Calculated properties

compound	space group	case	measured	method	remark	result
rhombohedral InAl3As2Sb2	R3m	-	-	PET-OMAD-S (machine-learned potential)	-	shear modulus (VRH average) 28.29 GPa; E_VRH 72.22 GPa; elastic stiffness coefficient c11 96.26 GPa; elastic stiffness coefficient c12 34.27 GPa; elastic stiffness coefficient c13 29.29 GPa; elastic stiffness coefficient c33 105.9 GPa
cubic CsBaHgSb	F-43m	-	-	LDA	-	orientationally averaged effective hole mass (harmonic average) 0.311 mₑ
trigonal HfV3Si2C6	P3m1	-	-	GGA-PBEsol	-	density of states N(E) averaged over approximately EF ± 0.4 eV 0.516 states/eV per atom; shear modulus (VRH average) 55.95 GPa; E_VRH 153.5 GPa; elastic stiffness coefficient c11 332.6 GPa; elastic stiffness coefficient c12 131.9 GPa; elastic stiffness coefficient c13 134.4 GPa
rhombohedral Mg2SSe	R-3m	-	-	LDA	-	calculated smallest direct gap 2.673 eV
rhombohedral TiSiC2	R3m	-	-	PET-OMAD-S (machine-learned potential)	-	bulk modulus B0 180 GPa
rhombohedral Al2PAs	R-3m	-	-	GGA-PBEsol	without LO-TO splitting	top zone-centre optical mode 416 cm^-1
trigonal Li5Zn4	P-3m1	-	-	r²SCAN	-	density 3.751 g cm⁻³; average nearest-neighbor distance ⟨dNN⟩ 2.624 Å; cell parameter a 4.321 Å; lattice constant c 8.109 Å; mean distance d_avg of the 14 nearest atoms from the Zn site 2.833 Å
orthorhombic NbGa	Cmcm	-	-	MACE-MPA-0 (machine-learned potential)	without LO-TO splitting	top zone-centre optical mode 244 cm^-1
trigonal Li2Nb2Se3S	P3m1	-	-	GGA-PBEsol	-	Debye temperature derived from elastic moduli 392.1 K
orthorhombic Ta2AsP	Pmc2_1	-	-	GGA-PBEsol	-	density of states N(E) averaged over approximately EF ± 0.2 eV 0.316 states/eV per atom; shear modulus (VRH average) 101.6 GPa; E_VRH 255.8 GPa; ν_VRH 0.259; longitudinal wave speed cL in a polycrystal 5.154 km s⁻¹; polycrystalline transverse sound velocity 2.939 km s⁻¹
tetragonal MoIr2Cu	P4/mmm	-	-	OFR2	-	density of states N(E) averaged over approximately EF ± 0.2 eV 0.870 states/eV per atom; average electron speed at the Fermi level 4.991 10⁵ m/s
tetragonal RuCu	P4/nmm	-	-	TM	doubtful: the cell isn't fully relaxed	density of states N(E) averaged over approximately EF ± 0.2 eV 0.869 states/eV per atom; average electron speed at the Fermi level 4.259 10⁵ m/s
Ba2NI	R-3m	-	-	SG4	-	elastic stiffness coefficient c13 26.02 GPa; elastic stiffness coefficient c33 76.92 GPa; elastic stiffness coefficient c44 20.86 GPa; ν_VRH 0.305; longitudinal wave speed cL in a polycrystal 3.324 km s⁻¹; polycrystalline transverse sound velocity 1.760 km s⁻¹
tetragonal CaRuNiSi2	I-4m2	-	-	HSE06	-	mean atomic volume 15.8 Å3/atom
tetragonal BeCu2Br4	I-42m	-	-	GGA-PBEsol	-	bulk modulus B0 30 GPa
tetragonal PbMg2H6	P4/mmm	-	-	r²SCAN	-	calculated smallest direct gap 3.313 eV
tetragonal Rb2SeCl4IBr	I4mm	+2.4% equibiaxial strain in (110), other strain components zero	-	r²SCAN	-	strain energy 3.142 meV per atom; average in-plane normal stress (+ tensile, − compressive) 0.606 GPa
YSn2N3	P-3m1	-	-	r²SCAN	-	calculated bandgap 0.00 eV
BaPt4Ga	F-43m	-	-	rSCAN	-	density of states N(E) averaged over approximately EF ± 0.2 eV 0.281 states/eV per atom
rhombohedral Ga3AlBP5	R3m	-	-	PET-MAD-S 1.6+D3(BJ) (machine-learned potential)	-	shear modulus (VRH average) 58.36 GPa; E_VRH 145.2 GPa; elastic stiffness coefficient c11 172.8 GPa; elastic stiffness coefficient c12 55.55 GPa; elastic stiffness coefficient c13 45.10 GPa; elastic stiffness coefficient c33 214.1 GPa
GaNbO4	I-4m2	-	-	LAK	doubtful	electron effective mass 0.63 mₑ
rhombohedral Hf2PdAl3	R-3m	-	-	GGA-PBEsol	-	frequency of the lowest Γ-point optical mode (negative values denote imaginary frequencies) 107.3 cm^-1
AgNi2Ga	P4/mmm	on the lattice of PdNi2Ga	-	TM	-	density of states N(E) averaged over approximately EF ± 0.2 eV 0.360 states/eV per atom; average electron speed at the Fermi level 3.255 10⁵ m/s; largest local spin magnetic moment μ_spin 0.000 μB
cubic MgSc3O	Pm-3m	[110]–[001] shear strain: +1.5%	-	SevenNet-l3i5 (machine-learned potential)	-	strain energy 0.560 meV per atom; shearing stress 0.663 GPa
NbTa	Cmmm	on the lattice of NbMo	-	r²SCAN	-	average nearest-neighbor distance ⟨dNN⟩ 2.765 Å; mean distance d_avg of the 8 nearest atoms from the Ta site 2.787 Å
orthorhombic TaRuO4	Cmmm	-	-	r²SCAN	-	magnetic moment per atom 0.17 μB/atom
rhombohedral Sn2SSe	R-3m	-	-	r²SCAN	-	mean atomic volume 25.8 Å3/atom
trigonal RbNaTeCl6	P312	uniaxial strain ε = -2.4% along [1-100]	-	r²SCAN+D3(BJ)	-	average high-frequency dielectric constant 2.849; polarization-averaged long-wavelength refractive index 1.688
tetragonal lithium indium oxide	I-42d	-	LiInO2 (tetragonal, I41/amd): band gap 4.0 eV (powder, UV-vis diffuse reflectance)	DD-RSH-CAM	-	calculated bandgap 4.56 eV
rhombohedral In2Au3Sb5	R3m	-	-	GGA-PBEsol	-	mean atomic volume 30.7 Å3/atom
tetragonal Mo4CuGa	I422	same cell size and shape as Ta4CuGa	-	HSE06	-	calculated bandgap 0.00 eV
tetragonal YMn2Si2	I4/mmm	-	-	PET-OMat-S (machine-learned potential)	-	mean atomic volume 15.6 Å3/atom